DFT results

[PBEsol+DMFT] Ta₂Nb intermetallic [I4/mmm, #139]: largest local d moment surviving at long times in the paramagnet = 0.126 μ_B, largest instantaneous d-shell magnetic moment = 1.728 μ_B, m*/m_band = 1.037
[DFT (LDA)] YGaO3 [R3c]: directional harmonic mean hole mass ⟨1/mh*⟩⁻¹ = 2.388 m0, G_VRH = 75.77 GPa, Hill-averaged Young's modulus = 198.9 GPa, largest normal-mode wavenumber at the simulation cell's Brillouin-zone center = 720.8 cm⁻¹, mixing energy relative to Ga₂O₃ and Y₂O₃ in the R3̄c structure = 1.351 meV per atom, Hill-averaged Poisson ratio = 0.312
[MGGAC] SrAgSeCl [P4/nmm], on the lattice of SrAgTeCl: computed energy band gap = 1.73 eV
[vdW-DF-cx] B₄Al₃NP₆ [R3m, #160]: density of electronic states g(E) within roughly 0.4 eV on either side of the Fermi level = 0.072 states/eV per atom
[PET-MAD-S 1.6 (machine-learned potential)] Ti₂VAu intermetallic [P4₂/mmc, #131]: formation energy per atom = -0.25 eV atom⁻¹
[HISS] ordered SrMg₀.₅Zn₀.₅ [P4/mmm, #123]: computed energy band gap = 0.00 eV
[DFT-PBEsol] Fe₉Zn₂Cd intermetallic [Cmmm, #65] (remark: doubtful): Hill-averaged Poisson ratio = 0.272, longitudinal sound speed in the polycrystalline material = 5.909 km/s, transverse sound velocity vt of the polycrystalline aggregate = 3.309 km/s, elastic Debye temperature θD = 485.9 K
[DFT-r2SCAN] scandium oxysulfide [P3̄m1, #164] (remark: without LO-TO splitting): top zone-centre optical mode = 517 cm⁻¹
[DFT-HSE06] Mg3Sc6HfTi2 [Cmmm]: formation energy per atom = 0.00 eV atom⁻¹
[MACE-MPA-0 (machine-learned potential)] L21 NbCo₂Al, -0.8% isotropic strain within the (001) plane: min. optical phonon freq. at Γ (imag. as negative) = 148.0 cm⁻¹
[DFT-r2SCAN] Fe3CoPd2 [P4/mmm] (remark: without LO-TO splitting): top zone-centre optical mode = 264 cm⁻¹
[HSE12] tantalum nitride [Cmcm, #63]: density of electronic states g(E) within roughly 0.4 eV on either side of the Fermi level = 0.175 states/eV per atom
[DFT-r2SCAN] cubic cadmium peroxide [Pa3̄, #205]: min. optical phonon freq. at Γ (imag. as negative) = 81.16 cm⁻¹
[DFT-r2SCAN] Ir₄PdAuZn₆ intermetallic [I4/mmm, #139]: computed energy band gap = 0.00 eV
[PBEsol+DMFT] Mg4Mn4SnSi2Ge [I4mm]: computed energy band gap = 0.00 eV
[DFT (LDA)] indium sulfide [C2/m, #12] (remark: without LO-TO splitting): top zone-centre optical mode = 365 cm⁻¹; vs lab value: In2S3 (beta, I41/amd): highest zone-centre phonon 368 cm⁻¹ (300 K, Raman)
[DFT-HSE06] V₂CN [P6̄m2, #187]: computed energy band gap = 0.00 eV
[PET-MAD-S 1.6 (machine-learned potential)] ZrGaAl intermetallic [Pmma, #51] (remark: doubtful: it relaxed to a cell whose proportions differ from the given one's by over 8%): formation energy per atom = -0.53 eV atom⁻¹
[HSE06+BSE] chalcopyrite CuAlS2 [I-42d]: real part of the complex refractive index at 589 nm with excitonic effects = 2.562; vs lab value: refractive index 2.4 (chalcopyrite)
[r2SCAN+rVV10] AlNiCu₄ intermetallic [P4/mmm, #123]: formation energy per atom = -0.06 eV atom⁻¹
[DFT-r2SCAN] Ni₂InSb (nickel indium antimonide) [P6̄m2, #187]: cell volume per atom = 17.1 Å³ per atom
[DFT-HSE06] Ag₂CdSiSeTe₃ [Cm, #8], -3.6% isotropic strain within the (100) plane: computed direct gap Eg,dir = 1.170 eV, energy relative to the unstrained structure = 18.38 meV per atom, half-trace of the in-plane stress tensor (compression negative) = -2.637 GPa
[DFT-HSE06] Ca₂AlBiO₆ (calcium aluminum bismuth oxide) [I4/m, #87]: electron effective mass = 0.40 m0
[DFT-HSE06] Hf₂C (hafnium carbide) [P3̄m1, #164]: cell volume per atom = 16.6 Å³ per atom
[DFT-PBEsol] ordered Hf₀.₂₅Zr₀.₇₅MoN [I4mm, #107]: cell volume per atom = 13.1 Å³ per atom
[DFT-HSE06] TiPdCu intermetallic [I4mm, #107]: computed energy band gap = 0.00 eV
[DFT-PBEsol] Ta₂Au₂In intermetallic [I4/mmm, #139]: c-axis resistivity–mean free path product = 13.53 10⁻¹⁶ Ω m²
[GFN1-xTB (tight binding)] Ga5SbAs4 [I-4]: G_VRH = 27.22 GPa, Hill-averaged Young's modulus = 70.31 GPa, C11 = 87.02 GPa, C12 = 37.91 GPa, C13 = 43.46 GPa, C33 = 81.73 GPa
[HSE12s] HfSn₃S₅Se₃ [R3m, #160]: computed direct gap Eg,dir = 1.132 eV
[MACE-MPA-0 (machine-learned potential)] Hf₃CN [R3m, #160]: incompressibility = 188 GPa
[SCAN+rVV10] CaPdAg4 [F-43m]: cell volume per atom = 18.7 Å³ per atom
[DFT-HSE06] ordered AgGaS₁.₅Te₀.₅ [C2, #5], -3% isotropic strain within the (001) plane: unit-cell edge length a = 11.82 Å, lattice parameter b = 5.661 Å, lattice parameter c = 6.218 Å, ρ = 5.203 g/cm3, average nearest-neighbor distance = 2.389 Å, minimum first-shell distance around Te = 2.591 Å